Compound & Space group & System & Method & Remark & Result & expt. \\
\hline
Ag2CdGeTe3Se & Cm & - & r2SCAN+rVV10 & - & volume per atom 30.1 Å3/atom & - \\
cubic PbHfO3 & - & - & r²SCAN & - & D_calc 10.21 g/cm^3; signed distance to the hull of all other phases (positive above) 61 meV per atom; atomization energy per atom 6.26 eV atom⁻¹ & - \\
LaMoO4 & P21/c & - & r²SCAN & - & D_calc 4.59 g/cm^3; signed distance to the hull of all other phases (positive above) 102 meV per atom; atomization energy per atom 6.30 eV atom⁻¹ & - \\
NdBiO2Br2 & P4mm & - & HSE06 & 4f levels left out & calculated Eg (direct) 3.61 eV & - \\
Cd4SeS3 & R3m & - & r²SCAN & - & volume per atom 26.2 Å3/atom & - \\
Gd3MgO & Pm-3m & - & r²SCAN & - & highest magnetic moment on any atom 7.09 Bohr magnetons; saturation magnetization 0.00 T; absolute DOS spin polarization at EF 0.00 %; energy of the lowest non-ferromagnetic order relative to the ferromagnetic state -37 meV per magnetic atom & - \\
ilmenite-type ZnGeO3 & - & - & Boltzmann equation in r2SCAN+rVV10 & - & fraction of the phonon thermal conductivity carried by interband tunneling at 300 K (r2SCAN BTE) 3.46 %; ratio of maximum to minimum directional lattice thermal conductivity at 300 K from the Boltzmann transport equation with the r2SCAN functional 1.43; lattice contribution to the thermal conductivity along the least conducting axis at 300 K, calculated by solving the BTE with the r²SCAN functional 8.16 W/(m K); average frequency-normalised phonon linewidth at 300 K (Boltzmann transport, r2SCAN) 1.70 %; average lattice thermal conductivity at 300 K from the Boltzmann transport equation with r2SCAN 10.49 W/(m K); direction-averaged lattice thermal conductivity κL for 20 nm grains at 300 K from dispersion-corrected r2SCAN 4.004 W/(m K) & - \\
LuWO4 & P2/c & - & Boltzmann equation in r2SCAN+U & - & proportion of κ_lat due to intermode phonon tunnelling at 300 K (Boltzmann transport, r²SCAN+U) 4.53 %; mode-averaged phonon linewidth normalized by frequency at 300 K in r2SCAN with a Hubbard U correction 2.1 % & - \\
BiBO3 & P21/c & - & perturbation theory (r2SCAN) & - & optical dielectric constant (AMSET input) 4.2 & - \\
VSe & P63/mmc & - & r2SCAN, at 300 K with vibrations & - & r2SCAN volume at 300 K including vibrational effects 18.63 Å3/atom & volume 16.59 Å³/atom (diffraction) \\
Zn2SnSiP4 & I-4 & - & r²SCAN & - & aa component of the lattice thermal conductivity tensor at 300 K (BTE with r2SCAN force constants) 28.85 W/(m K); b-axis κl at T = 300 K obtained by solving the BTE with the r²SCAN functional 28.85 W/(m K); c-axis lattice thermal conductivity at 300 K from the Boltzmann transport equation with r2SCAN 25.67 W/(m K); r2SCAN BTE mean free path Λ50 at 50% thermal conductivity accumulation at 300 K 502.5 nm; lattice contribution to the thermal conductivity at 300 K (directional average, single isotope per element, r2SCAN + BTE) 29.30 W/(m K); r2SCAN BTE 4ph share of heat-carrying phonon scattering at T = 300 K 7.7 % & - \\
In5S7 & C2/m & - & r²SCAN & - & heat of formation -0.67 eV atom⁻¹ & - \\
rock-salt LaBi & - & - & r²SCAN & - & modulus of rigidity 30 GPa; E 75 GPa & - \\
LiNb2O5 & P1 & - & HSE06 & - & heat of formation -2.60 eV atom⁻¹ & - \\
Zr2Si & I4/mcm & (112) slab & r2SCAN+rVV10 & - & vacuum work function 3.37 eV & - \\
Ni2Se & P4/nmm & - & r²SCAN & - & volume per atom 12.9 Å3/atom & - \\